Q: What does r²SCAN+D3(BJ) give for CdS (cadmium sulfide) (P63mc)?
A: The volume is 25 Å³/atom.
When CdS (F-43m) is measured, the volume is 24.81 Å³/atom (diffraction).

Task: estimate the DFT (r2SCAN) result for Ca2LaCP (P4mm).
Answer: volume 26 Å³/atom

Task: estimate the DFT-PBEsol result for the Au-In-Ga compound Au4In5Ga3 (P-43m).
Answer: volume 22 Å³/atom

Q: What does DFT-PBEsol give for Cu3TaAs2I2 (Cm)?
A: The volume is 24 Å³/atom.

Q: What does DFT-PBEsol give for PdNi3Sn2Si2 (Pm)?
A: The volume is 15 Å³/atom.

Task: estimate the PET-OMat-S (machine-learned potential) result for ZrTiO4 (zirconium titanium oxide) (Pmn21) (-1.5% biaxial strain in the (001) plane).
Answer: volume 12 Å³/atom

Q: What does SevenNet-l3i5 (machine-learned potential) give for Y2FeAlO6 (yttrium iron aluminum oxide) (Fm-3m) (at 5 GPa)?
A: The volume is 11 Å³/atom.

Q: What does DFT-PBEsol give for InCuO (indium copper oxide) (Cmme) (at 6 GPa)?
A: The volume is 14 Å³/atom.